Computed values

## InSb (Cmcm, #63), +3.6% biaxial strain parallel to (010)
LDA (VWN) results
density of states within about 0.4 eV of the Fermi level: 0.459 states/eV per atom

## BaRh₂AsP (I4mm, #107)
hybrid DFT (HSE06) results
formation energy: -1.08 eV per atom

## Au₂InAlS₂Se₂ (C2, #5), -3% biaxial strain parallel to (010)
DFT (PBEsol) results
energy relative to the unstrained cell: 8.267 meV/atom
mean in-plane stress, positive in tension: -1.958 GPa

## TaRuGe (P-6m2, #187)
PET-MAD-S 1.6 (machine-learned potential) results
formation energy: -0.38 eV per atom

## Tl₂SBr₂Cl₄ (I4/mmm, #139)
DFT (LDA) results
mean electronic relative permittivity: 6.542
long-wavelength refractive index (mean over directions): 2.558

## NbTaAl2 (Cmmm)
DFT (LDA) results
formation energy: -0.25 eV per atom

## Co₇Al (Fm-3m, #225), +1.5% axial strain in the [001] direction
OFR2 results
volume: 10.7 Å³ per atom

## MnCo₃Ga₄ (P4/mmm, #123)
HISS results
computed band gap: 0.00 eV

## Rb₂NaAgTiSe₄ (C222, #21), at a pressure of 2 GPa
DFT (r2SCAN) results
remark: without LO-TO splitting
highest zone-center phonon: 342 cm⁻¹

## InGaO₃ (Cmc2₁, #36)
MACE-MPA-0+D3(BJ) (machine-learned potential) results
volume: 12.8 Å³ per atom
lab value: InGaO3 (P63/mmc): volume 11.42 Å³/atom (diffraction)

## Na₂SrSnTe₄ (I-42m, #121)
DFT (PBEsol) results
remark: without LO-TO splitting
highest zone-center phonon: 181 cm⁻¹

## CdHgS₂ (P-4m2, #115), superlattice period 3 + 3
DFT (PBEsol) results
mean lattice thermal conductivity at 300 K: 1.656 W/(m K)
lattice thermal conductivity across the c axis at 300 K: 1.919 W/(m K)
lattice thermal conductivity along the c axis at 300 K: 1.129 W/(m K)
mean lattice thermal conductivity at 300 K with a single isotope of each element: 1.677 W/(m K)

## Nb₆Ga₂C (P4/mmm, #123)
DFT (PBEsol) results
elastic constant C33: 280.9 GPa
elastic constant C44: 92.04 GPa
Poisson's ratio (Hill average): 0.367
longitudinal speed of sound in a polycrystal: 5.654 km/s
transverse speed of sound in a polycrystal: 2.594 km/s
elastic Debye temperature: 346.7 K

## Hg₅S₂Te₃ (I-4m2, #119)
PET-OMAD-S (machine-learned potential) results
formation energy: -0.14 eV per atom

## Sc2HfGaC (P4/mmm)
PET-OMAD-S (machine-learned potential) results
remark: without LO-TO splitting
highest zone-center phonon: 556 cm⁻¹

## Ga₂Al₃N₅ (R3m, #160), -1.2% biaxial strain parallel to (0001)
PET-OMAD-S (machine-learned potential) results
mean lattice thermal conductivity at 300 K: 130.5 W/(m K)
lattice thermal conductivity across the c axis at 300 K: 158.3 W/(m K)
mean lattice thermal conductivity at 300 K with a single isotope of each element: 139.5 W/(m K)